Calculated properties

| compound | symmetry | case | method | remark | result | measured |
|---|---|---|---|---|---|---|
| TiTaPt2AlCu3 | Pmm2 | -2% biaxial strain in the (001) plane | r2SCAN | - | a 3.783 Å; b-axis lattice constant 3.828 Å; length of lattice vector c 7.803 Å; mass density 12.29 g cm⁻³; average nearest-neighbor distance 2.597 Å; d_min(Al–first shell) 2.577 Å | - |
| CsNa2Bi | Fm-3m, No. 225 | - | r2SCAN | - | C44 6.03 GPa; ν_VRH 0.284; longitudinal acoustic velocity (polycrystalline average) 2.470 km s⁻¹; aggregate shear-wave velocity V_S 1.356 km s⁻¹; Debye temperature (elastic) 138.2 K | - |
| In4Al3Sb7 | R3m | +3% biaxial strain in the (0001) plane | r2SCAN | - | calculated E_g 0.35 eV | - |
| LiNi2IO6 | R3, No. 146 | - | r2SCAN | - | effective mass of electrons 0.61 m0 | - |
| CoFeBi2O8 | Cmmm, No. 65 | - | LDA+U | - | magnetization M 0.71 μB per atom | - |
| Mn2Mo3Pt2Ni3 | P4/mmm, No. 123 | on the lattice of Mn2Fe3Pt2Ni3 | PBEsol | - | average nearest-neighbor distance 2.496 Å; mean bond length between the Mo site and its 12 nearest neighbours 2.610 Å | - |
| Ca3YNP2 | Immm, No. 71 | - | HSE06 | - | calculated minimum direct band gap 1.690 eV | - |
| CoPd3Ge2 | P3m1, No. 156 | - | OFR2 | - | magnetization M 0.15 μB per atom | - |
| Ir7Al3 | C2/m | - | r2SCAN | - | D(E) averaged from about 0.2 eV below to about 0.2 eV above E_F 0.467 states/eV per atom | - |
| ordered In0.75Al0.25P | R-3m, No. 166 | -1.5% uniaxial strain along [0001] | PET-OMat-S (machine-learned potential) | - | strain energy per atom 1.360 meV atom⁻¹; tension-positive uniaxial stress -1.438 GPa | - |
| NiAs-type PtSn | P63/mmc, No. 194 | +0.75% biaxial strain in the (11-20) plane | r2SCAN | - | volume 20.5 A^3/atom | unstrained PtSn (P63/mmc): volume 19.78 Å³/atom (diffraction) |
| TaPtGe | P21/m, No. 11 | - | LDA | doubtful: it includes the strain energy of another functional's geometry | ΔE_f -0.40 eV/atom | - |